Calculated properties

compound & space group & case & functional & remark & result & experiment \\
\hline
tetragonal PbTiO$_{3}$ & P4mm & (001) plane strained biaxially by +2% & PBEsol & doubtful & lowest ω$_{opt}$(Γ) (< 0 if imaginary) 27.07 1/cm & - \\
C6 Ta5 Ti1 & C2/m & - & SevenNet-0 (machine-learned potential) & - & average volume per atom 11 Å³/atom & - \\
Nb2Se5 & I4/mmm & at 4 GPa & PBE & - & average volume per atom 36 Å³/atom & - \\
B8 Fe1 Re1 & C2/m & - & PBE & - & E$_{f}$ -0.1 eV atom⁻¹ & - \\
C1 Ca1 F1 K1 O3 & P-6m2 & (0001) plane strained biaxially by +1% & PBE & - & theoretical band gap 4.3 eV & - \\
K1 Li1 S1 & P6$_{3}$/mmc & - & r²SCAN & - & Voigt–Reuss–Hill shear modulus 21.81 GPa; Young's modulus E in the Hill approximation 52.52 GPa; elastic constant C$_{11}$ 68.81 GPa; elastic constant C$_{12}$ 16.90 GPa; elastic constant C$_{13}$ 15.33 GPa & - \\
CsAgF$_{3}$ perovskite & I4/mcm & - & MACE-MPA-0 (machine-learned potential) & - & average volume per atom 19 Å³/atom & volume 17.94 Å³/atom (diffraction) \\
ordered Cd$_{2}$Sn$_{0.5}$Si$_{0.5}$O$_{4}$ & I-4 & +1.5% uniaxial deformation along [001] & HSE06@PBE & - & theoretical minimum vertical band gap 2.481 eV & - \\
B2 CoFe & Pm-3m & - & r²SCAN+rVV10 & - & elastic constant C$_{12}$ 149.6 GPa; elastic constant C$_{44}$ 151.7 GPa; largest local spin magnetic moment μ$_{spin}$ 3.078 μ_B; ν$_{VRH}$ 0.257; longitudinal wave velocity of the polycrystalline aggregate 6.541 km s⁻¹; transverse sound velocity v$_{t}$ of the polycrystalline aggregate 3.739 km s⁻¹ & ordered moment 2.8 μB (for Fe, ordered alloy, approximate, neutron diffraction and magnetization) \\
Al1 O6 Y3 & Cm & - & MACE-MPA-0 (machine-learned potential) & - & lowest ω$_{opt}$(Γ) (< 0 if imaginary) 78.02 1/cm & - \\
Al2 Se4 Sr1 & Cccm & - & vdW-DF-cx & - & average electron effective mass 0.21 m₀ & - \\
Se1 Te1 W1 & P-6m2 & (0001) plane strained biaxially by -1.5% & MACE-MPA-0+D3(BJ) (machine-learned potential) & - & average volume per atom 22 Å³/atom & - \\